WMoS2Se2 (P-6m2), As substituting for S, 1 in 8 | PBE+D3(BJ) | substitution energy 1.91 eV
B2 AlFe, (110) surface plane, film thickness 10.2 Å | PBE | magnetic moment 0.65 μB per atom
ordered In0.25Al0.25Ga0.5P (Cm, #8), (010) surface plane, film thickness 7.9 Å | HSE06@PBE | ionization energy 5.96 eV
LaB6 (Pm-3m, #221), (110) surface plane, film thickness 14.7 Å | PBE | surface energy 2.78 J/m²
Pb4FeRuTa2O12 (I4/mmm) | AM05 | magnetic moment 0.30 μB per atom
Re2W5 (C2/m, #12), (110) surface plane, film thickness 12.9 Å | PBE | density of states within about 0.2 eV of the Fermi level 0.860 states/eV per atom
MoSTe, P substituting for S (P_S) in a sheet, 8.33% P-doped | PBEsol (remark: doubtful) | electron affinity 4.24 eV
ordered InTe0.25Se0.375S0.375 (P3m1, #156) | PBE+D3(BJ) | lattice constant a 4.057 Å | lattice constant c 33.04 Å | density 5.314 g/cm³ | mean distance to the nearest neighbour 2.665 Å | mean distance from In to its 4 nearest neighbours 2.699 Å
BeCd3Zn2S6 (P3m1), Al substituting for Cd (site 1 of 3), 1 in 9 | r2SCAN | lattice constant a 3.890 Å | lattice constant c 19.61 Å | mean distance from the doped site to its 4 nearest neighbours 2.273 Å | change in volume per atom -0.500 %
InLi (Pm-3m, #221) | SCAN | density of states within about 0.4 eV of the Fermi level 0.293 states/eV per atom
monoclinic GaAlO3 (C2/m), (100) surface, 17.7 Å film | HSE06@PBE | calculated band gap 5.04 eV; vs measured: GaAlO3 (alloy, R-3c): band gap 6.45 eV (film, XPS energy-loss onset)
BiSb3Te6 (Cm, #8), 2D form, 2 ML | PBE+D3(BJ) | electron affinity 4.30 eV
GaZnPS (R3m, #160), neutral antisite P on the S sublattice (P_S), pure-element reservoirs, 28-atom supercell | r2SCAN | formation energy 2.27 eV
ordered Sn0.5Ge0.5S (Cm, #8), (010) surface plane, film thickness 7.8 Å | PBEsol | mean distance to the nearest neighbour 2.489 Å | distance between the film's outermost nuclei 6.253 Å | shortest distance between two atoms 2.422 Å
SnTiO4 (I-4m2, #119), (100) surface plane, film thickness 7.8 Å | HSE06 | calculated smallest direct gap 4.511 eV
Cu3In2YO6 (C2/m, #12), (010) surface plane, film thickness 10.1 Å | MACE-MPA-0 (machine-learned potential) | surface energy 0.77 J/m²
CuPt-ordered Ga2AsSb (R3m), Al substituting for Ga (next to 3 As and 1 Sb), 1 in 14 | PBE | density of states within about 0.4 eV of the Fermi level 0.036 states/eV per atom
MnP-type PtGe (Pnma, #62) | PET-OMat-S (machine-learned potential) | volume 16.8 Å³ per atom; vs measured: volume 16.14 Å³/atom (diffraction)
MnCdS2 (R3m, #160), (11-20) surface plane, film thickness 8.2 Å | HSE06 (remark: not the ground state) | magnetic moment 1.25 μB per atom
ZnHg3Cd4Te8 (C2) | PBEsol | formation energy -0.28 eV per atom
In2AlAs3 (P3m1), neutral As vacancy (site 1 of 6), 48-atom cell, from the pure elements | PBE | formation energy 3.17 eV
BiSbTe3 (R3m, #160), 2D form, 2 ML | PBE+D3(BJ) | electron effective mass 0.09 electron masses
IrNbSi (Pnma, #62) | MACE-MPA-0 (machine-learned potential) | formation energy -0.87 eV per atom
Ni, (111) surface plane, film thickness 8.0 Å | PBEsol | surface energy 2.30 J/m²; vs measured: Ni (Fm-3m): mean surface energy 2.28 J/m² (solid-vapor surface)
YScO3 (C2/m, #12) | PBEsol | volume 13.3 Å³ per atom
WSSe (P-3m1, #164) | GLLB-SC | hole mass (harmonic mean over directions) 0.768 m_e
GeSiN2O (Cc) | LDA | mean distance from Ge to its 4 nearest neighbours 1.801 Å
ordered NiP0.5As0.5 (P-6m2, #187) | PBE | density of states within about 0.2 eV of the Fermi level 0.495 states/eV per atom | mean Fermi velocity 5.572 10⁵ m/s
wurtzite MgSe (P6_3mc, #186), (11-20) surface plane, film thickness 4.2 Å | PBEsol | surface energy 0.43 J/m²
ordered NiGe0.5Si0.5 (Pmc2_1, #26), (010) surface plane, film thickness 5.7 Å | PBE | work function 4.39 eV
RhPtO4 (Cmmm), (010) surface, 6.5 Å film | PBE | work function 6.65 eV
MoSSe (P-6m2, #187), Bi substituting for Mo (Bi_Mo) (next to 6 S), site fraction 1/8 | PET-OMat-S+D3(BJ) (machine-learned potential) | substitution energy 5.36 eV